In experiments on InAs (F-43m), the volume is 27.79 Å³/atom (diffraction). According to PET-OMAD-S (machine-learned potential), wurtzite InAs has a V/N of 28.3 Å³/atom.

At the SCAN level, Al7CoTi4 (#44) (remark: doubtful: it includes the strain energy of another functional's geometry) shows a formation energy from the elements of -0.42 eV/atom.

Experiment gives Cs3Sb (alloy, Fd-3m) a band gap of 1.6 eV (300 K). According to GW (G0W0@PBEsol), cubic Cs3Sb has a calculated lowest direct bandgap of 1.654 eV.

At the PET-OMat-S (machine-learned potential) level, GaScN2 (#59) shows a formation energy from the elements of -0.97 eV/atom.